| formula | space group | case | method | remark | result | lab value |
|---|---|---|---|---|---|---|
| SnPb<sub>6</sub>Se<sub>7</sub> | I4/mmm, no. 139 | - | DFT-PBE | - | bulk modulus 47 GPa | - |
| Li3LaBi2 | P-3m1 | - | DFT-PBEsol | without LO-TO splitting | highest zone-center phonon frequency 358 cm-1 | - |
| ZrO2 | Pca21 | +3% biaxial strain in the (100) plane | DFT-r2SCAN | doubtful | mean electron effective mass 1.68 m_e | - |
| tetrataenite (FeNi) | - | - | EAM (force field) | - | volume 11.3 Å³/atom | volume 11.49 Å³/atom (diffraction) |